According to PW91, NbRuSr2O6 in P4/mmm (-2% uniaxial strain along [110]) (remark: doubtful) has a spin polarisation near the Fermi level of -45.23 %.
According to GLLB-SC, Al2InP3 in P3m1 has a hole effective mass (harmonic mean over directions) of 0.349 m_e.
According to DFT-PBE, Pd2ZnMn in Pmmm (on the lattice of MnCoPd2) has a magnetic moment of 1.08 μB/atom.
At the LAK level, L10 CoPt in P4/mmm shows a density of states within about 0.2 eV of the Fermi energy of 0.786 states/eV per atom, a ⟨v_F⟩ of 4.471 10⁵ m/s, a spin polarisation near the Fermi level of -65.31 % and a maximum local spin moment of 2.288 μB. Experiment gives it an ordered moment of 1.7 μB (for Co, on a powder).
According to PET-OMat-S (machine-learned potential), WP in P-6m2 (-3% biaxial strain in the (0001) plane) has an E_strained − E_unstrained of 32.14 meV/atom and a mean in-plane stress σ_∥ (positive = tensile) of -11.72 GPa.
At the PET-OMat-S (machine-learned potential) level, dhcp Cu shows a lowest optical-branch frequency at the BZ center (negative for an imaginary mode) of 75.87 cm^-1.
According to DFT-PBEsol, Mo2W in Fmmm has an average volume per atom of 15.4 Å3/atom.
At the PET-OMat-S (machine-learned potential) level, AuCuI2 in R3m shows an average volume per atom of 31.2 Å3/atom.
At the DFT (LDA) level, ordered CdSe0.8Te0.2 in I-4m2 (on the lattice of Hg5Se4Te) shows a calculated minimum direct energy gap of 0.410 eV. In the lab, CdSe0.8Te0.2 (alloy, P63mc) shows a band gap of 1.56 eV (film, optical absorption).
At the PET-MAD-S 1.6+D3(BJ) (machine-learned potential) level, Janus SnSSe (+0.75% biaxial strain in the (0001) plane) shows an average volume per atom of 24.6 Å3/atom.
At the DFT-r2SCAN level, NiFe2MnO6 in P-1 shows a maximum local spin moment of 4.000 μB.
At the MACE-MPA-0 (machine-learned potential) level, EuGd2O3 in Imm2 (+1.5% uniaxial strain along [100]) shows an average volume per atom of 20.0 Å3/atom.